Calculated properties

Task: estimate the SevenNet-0 (machine-learned potential) result for In3AlSb2As2 (space group C2) (remark: without LO-TO splitting).
Answer: maximum zone-center phonon frequency (no LO-TO splitting) 288 1/cm

Q: What does DFT-PBEsol give for TiNb2Ru5Al2 (space group P4/mmm)?
A: The single-crystal elastic constant C33 is 404.9 GPa, the single-crystal elastic constant C44 is 95.64 GPa, the ν_VRH is 0.296, the polycrystalline longitudinal sound velocity is 6.442 km/s, the transverse acoustic velocity vT in polycrystalline form is 3.470 km/s and the Debye temperature from elastic wave velocities is 474.9 K.

Task: estimate the DFT-PBEsol result for In5AlSb6 (space group P3m1).
Answer: formation energy from the elements -0.06 eV/atom

Task: estimate the mBEEF result for CsNaSe (space group P4_2/mmc).
Answer: hole effective mass (harmonic mean over directions) 2.054 mₑ

Task: estimate the DFT (LDA) result for Ag5F4Br (space group I4/m).
Answer: volume 15.0 Å³/atom

Task: estimate the PET-OMat-S+D3(BJ) (machine-learned potential) result for emplectite (CuBiS2) (-2.4% uniaxial strain along [001]).
Answer: total energy per atom referenced to zero strain 2.179 meV/atom and σ (uniaxial, tension positive) -1.373 GPa

Task: estimate the PET-OMat-S (machine-learned potential) result for GaAl2NAs2 (space group Cm).
Answer: volume 19.3 Å³/atom

Q: What does DD-r2SCANH give for Cd2Mg2S3Se (space group R3m)?
A: The calculated minimum direct band gap is 3.492 eV.

Q: What does r2SCAN+D3(BJ) give for CsTaOI3Br (space group P1)?
A: The calculated minimum direct band gap is 1.464 eV.

Q: What does GFN1-xTB (tight binding) give for In2Al2NP3 (space group P3m1)?
A: The volume is 21.7 Å³/atom.

Task: estimate the DFT-PBEsol result for In2Al3PAs4 (space group I-4m2).
Answer: transverse acoustic velocity vT in polycrystalline form 2.796 km/s and Debye temperature from elastic wave velocities 320.5 K

Q: What does DFT-r2SCAN give for CaSc2TiO6 (space group R-3) (remark: doubtful)?
A: The average electron effective mass is 3.60 mₑ.

Q: What does DFT-PBEsol give for zinc-blende CdTe (space group F-43m) (+4.5% uniaxial strain along [110])?
A: The lowest optical phonon frequency at Γ (imaginary shown as negative) is 135.0 1/cm.

Task: estimate the DFT-PBEsol result for Pb3CdS2Se2 (space group R3m) (-4.5% uniaxial strain along [11-20], other dimensions held) (remark: doubtful: the gap is so narrow that the bands may be crossed or inverted).
Answer: calculated minimum direct band gap 0.338 eV

Q: What does DFT-r2SCAN give for TlIO3 (space group R3m)?
A: The lowest optical phonon frequency at Γ (imaginary shown as negative) is 42.38 1/cm.

Task: estimate the DFT (LDA) result for In5GaS8 (space group I-4) (-2% uniaxial strain along [110]) (remark: doubtful: the cell's symmetry or starting geometry may have kept it from a lower structure).
Answer: average DOS within approximately ±0.4 eV of the Fermi level 0.228 states/eV per atom

Task: estimate the LDA (VWN) result for hcp Ni (space group P63/mmc) (+3% shear strain between [1-100] and [11-20]).
Answer: average DOS within approximately ±0.2 eV of the Fermi level 1.982 states/eV per atom, average vF 2.002 10⁵ m/s, spin polarization near EF -82.21 % and maximum atom-resolved spin moment 0.642 μ_B
Experimentally, unstrained Ni (Fm-3m) has an ordered moment of 0.6 μB (for Ni, reduced to saturation at 0 K).

Task: estimate the MACE-MPA-0 (machine-learned potential) result for Sn3CGe2 (space group I-4m2).
Answer: bulk modulus K 71 GPa

Q: What does TASK give for Cd4SeTe3 (space group Amm2)?
A: The calculated minimum direct band gap is 1.613 eV.

Task: estimate the DFT-HSE06 result for SnPbGe4 (space group Imm2) (+4.5% shear strain between [010] and [100]) (remark: without LO-TO splitting).
Answer: maximum zone-center phonon frequency (no LO-TO splitting) 278 1/cm

Task: estimate the DFT-HSE06 result for tetragonal Pt2Si (+3.6% shear strain between [110] and [001]).
Answer: calculated Eg 0.00 eV

Q: What does DFT-PBEsol give for Bi6O8S (space group R-3)?
A: The mean high-frequency relative permittivity is 7.509 and the polarization-averaged long-wavelength refractive index is 2.740.

Task: estimate the DFT-PBEsol result for Pt2PdGa (space group Fmmm).
Answer: volume 14.6 Å³/atom

Task: estimate the vdW-DF-cx result for Cd5SeTe4 (space group Imm2).
Answer: volume 33.4 Å³/atom

Task: estimate the r2SCAN+D4 result for Ga2Al2PAs3 (space group Fmm2) (-1.5% biaxial strain in the (001) plane).
Answer: volume 21.6 Å³/atom

Q: What does DFT (LDA) give for Sr3BiO (space group Pm-3m) (remark: without LO-TO splitting)?
A: The maximum zone-center phonon frequency (no LO-TO splitting) is 272 1/cm.

Q: What does DFT-PBEsol give for Mg6Se2TeS3 (space group P1)?
A: The mass density is 2.886 g/cm³, the mean nearest-neighbour (NN) spacing is 2.495 Å, the unit-cell parameter a is 7.174 Å, the lattice parameter b is 7.184 Å, the unit cell dimension c is 7.196 Å and the ⟨d⟩ from the Mg site to its 4 NNs is 2.547 Å.

Q: What does PET-OMAD-S (machine-learned potential) give for BaRuIrAs2 (space group I-4m2)?
A: The bulk modulus K is 83 GPa.

Q: What does r2SCAN+D3(BJ)-ATM give for Fr3HBrCl (space group C2/m)?
A: The mean high-frequency relative permittivity is 2.643 and the polarization-averaged long-wavelength refractive index is 1.626.

Task: estimate the DFT-r2SCAN result for Ag2In2SeS3 (space group C2).
Answer: lowest optical phonon frequency at Γ (imaginary shown as negative) 26.20 1/cm

Task: estimate the DFT-PBEsol result for CdZn2In2O6 (space group R3m) (+3% biaxial strain in the (11-20) plane).
Answer: lowest optical phonon frequency at Γ (imaginary shown as negative) 43.19 1/cm

Task: estimate the Stillinger-Weber (force field) result for Cd4Hg3S6Se (space group R3m) (remark: without LO-TO splitting).
Answer: maximum zone-center phonon frequency (no LO-TO splitting) 376 1/cm